DFT results

Formula & Symmetry & Case & Theory & Remark & Result & lab value \\
\hline
beryllium phosphide BeP$_{2}$ & P2$_{1}$/c, No. 14 & - & r2SCAN & - & Be rms displacement from equilibrium along a, ⟨u_a²⟩^(1/2), at 298 K 0.083 Å; rms displacement of Be along the b axis at 298 K 0.084 Å; u$_{rms}$ of Be along c at 298 K 0.082 Å; P rms displacement from equilibrium along a, ⟨u_a²⟩^(1/2), at 298 K 0.071 Å; rms displacement of P along the b axis at 298 K 0.071 Å; u$_{rms}$ of P along c at 298 K 0.071 Å & - \\
Be1 Cd1 P4 Si2 & I-4 & temp. 600 K & r2SCAN & - & cubic anharmonic force as a percentage of the harmonic force at classical thermal displacements 21; 4ph percentage of the scattering rate of heat-carrying modes 11; wave-like tunneling share of κ$_{L}$ in percent 2 & - \\
ferroelectric AsCsH$_{2}$O$_{4}$ & - & mobile electrons & r2SCAN with spin–orbit coupling & - & (S²σ/τ)_max at T = 300 K 3.0 ×10¹⁰ W/(m K² s); (S²σ/τ)_max at T = 600 K 8.2 ×10¹⁰ W/(m K² s); (S²σ/τ)_max at T = 900 K 15 ×10¹⁰ W/(m K² s) & - \\
GaCl2 & Pnna & - & r2SCAN+rVV10 & - & cell volume per atom 26.3 Å³/atom & volume = 27.92 Å³/atom (diffraction) \\
ordered Ba$_{0.75}$Ca$_{0.25}$O & Amm2, No. 38 & mobile electrons & HSE06 with spin–orbit coupling & - & maximum power factor per unit relaxation time (PF/τ) for Seebeck magnitudes ≥ 100 μV/K at 300 K 4.2 ×10¹⁰ W/(m K² s); maximum power factor per unit relaxation time (PF/τ) for Seebeck magnitudes ≥ 100 μV/K at 600 K 27 ×10¹⁰ W/(m K² s) & - \\
TlC4O2F2 & P-1 & electrons & HSE06 with spin–orbit coupling & - & thermoelectric power at 600 K and a carrier density of 1e+18 cm⁻³ -595 uV/K; thermoelectric power at 600 K and a carrier density of 1e+19 cm⁻³ -398 uV/K; thermoelectric power at 600 K and a carrier density of 1e+20 cm⁻³ -207 uV/K; thermoelectric power at 600 K and a carrier density of 1e+21 cm⁻³ -48 uV/K & - \\
tin niobium oxide SnNb$_{2}$O$_{6}$ & C2/c, No. 15 & - & r2SCAN & - & F$_{vib}$(50 K) 64 meV per atom; F$_{vib}$(100 K) 62 meV per atom; F$_{vib}$(200 K) 52 meV per atom; F$_{vib}$(298 K) 35 meV per atom; F$_{vib}$(600 K) -56 meV per atom; F$_{vib}$(1000 K) -231 meV per atom & - \\
langasite-type Ba$_{3}$O$_{14}$P$_{2}$TeZn$_{3}$ & - & - & r2SCAN & without LO-TO splitting & ω$_{max}$(Γ) 1064 1/cm & - \\
rubidium palladium telluride Rb$_{2}$PdTe$_{2}$ & Immm, No. 71 & - & r2SCAN+rVV10 & - & cell volume per atom 34.6 Å³/atom & - \\
magnesium chromium vanadium sulfide MgCr$_{3}$VS$_{8}$ & R3m, No. 160 & - & r2SCAN & - & net magnetization 0.69 Bohr magnetons per atom & - \\
barium bismuth niobium oxide Ba$_{2}$BiNbO$_{6}$ & R$\bar{3}$, No. 148 & - & r2SCAN & - & electronic dielectric constant 5.46; RI 2.34; birefringence 0.019; R (below E$_{g}$) 0.161; α$_{e}$ 22.5 Å³ per formula unit; highest polar longitudinal optical phonon frequency 646 1/cm & - \\
B$_{2}$S$_{2}$Se & I4$_{1}$md, No. 109 & at 600 K & r2SCAN & - & a-axis κ$_{ph}$ within one 100 nm crystallite 4.7 W/mK; κ$_{L}$ ∥ b (within one 100 nm grain) 4.7 W/mK; intragranular κ$_{lat}$ along the c axis (grain size 100 nm) 4.2 W/mK & - \\
thortveitite-type In$_{2}$O$_{7}$Si$_{2}$ & - & mobile electrons & r2SCAN with spin–orbit coupling & - & thermoelectric power at 300 K and a carrier density of 1e+18 cm⁻³ -370 uV/K; thermoelectric power at 300 K and a carrier density of 1e+19 cm⁻³ -183 uV/K; thermoelectric power at 300 K and a carrier density of 1e+20 cm⁻³ -54 uV/K & - \\
alpha-O$_{7}$P$_{2}$Th & - & positive charge carriers (holes) & HSE06 with spin–orbit coupling & The holes are so heavy that they may hop rather than move in bands, which the calculation assumes & (S²σ/τ)_max at T = 300 K 6.6 ×10¹⁰ W/(m K² s); (S²σ/τ)_max at T = 600 K 6.2 ×10¹⁰ W/(m K² s); (S²σ/τ)_max at T = 900 K 6.2 ×10¹⁰ W/(m K² s) & - \\
bismuth chromium titanium oxide BiCrTiO$_{6}$ & P4$_{2}$nm, No. 102 & - & r2SCAN+U & without LO-TO splitting & ω$_{max}$(Γ) 743 1/cm & - \\
rock salt FNa & - & mobile electrons & r2SCAN with spin–orbit coupling & - & thermoelectric power at 300 K and a carrier density of 1e+18 cm⁻³ -421 uV/K; thermoelectric power at 300 K and a carrier density of 1e+19 cm⁻³ -229 uV/K; thermoelectric power at 300 K and a carrier density of 1e+20 cm⁻³ -77 uV/K & - \\